We ran r2SCAN on a 2D sheet of NbReS4 and found that its EA is 4.48 eV.

We ran PET-OMat-S+D3(BJ) (machine-learned potential) on K2NiCl4 (P4/mmm) and found that its ΔH_f is -1.61 eV/atom.

When CsFe2SiAs (I4mm) ((001)-plane biaxial strain: +1.5%, cell clamped out of plane) is calculated with PBEsol, the electronic density of states near the Fermi level (within about 0.2 eV) is 0.965 states/eV per atom, the spin polarization near the Fermi level is -72.08 %, the maximum site-projected spin moment is 1.320 μ_B, the energy difference ΔE with respect to the unstrained lattice is 2.696 meV per atom and the mean in-plane normal stress in the tension-positive convention is 1.333 GPa.

We ran PBEsol on K2TaSbO6 (Fm-3m) and found that its polycrystalline P-wave velocity is 7.473 km/s, its speed of sound (shear waves, polycrystal) is 4.445 km/s and its Debye temperature derived from elastic moduli is 629.5 K.

When HfZrCN (Pm) (uniaxial strain ε = +1% along [010]) is calculated with PBEsol, the calculated band-gap energy is 0.00 eV.

When ZrNbCN (P4/mmm) is calculated with PET-OMAD-S (machine-learned potential), the bulk modulus B is 257 GPa.

When LiBF4 (P-43m) is calculated with GW (G0W0 from PBE), the calculated direct band gap is 13.79 eV.

When CsSn4As3 (P4/mmm) is calculated with PBEsol, the electronic density of states near the Fermi level (within about 0.2 eV) is 0.290 states/eV per atom.

When cubic BaZrO3 is calculated with HSEsol, the calculated direct band gap is 4.928 eV. Measurements on it find a smallest direct gap of 4.86 eV (cubic perovskite, UV-visible transmittance).

We ran PBE on ordered In0.75Ga0.25Se (I-42m) (remark: without LO-TO splitting) and found that its top zone-centre optical mode is 244 1/cm.

We ran GW (G0W0 from PBE) on NaNbO3 (R3m) and found that its calculated direct band gap is 4.926 eV. Experiment gives NaNbO3 (Pbcm) a smallest direct gap of 4.45 eV (295 K, spectroscopic ellipsometry).

We ran PBEsol on LaRu2As2 (I4/mmm) and found that its out-of-plane (c-axis) ρλ product is 9.626 10⁻¹⁶ Ω m².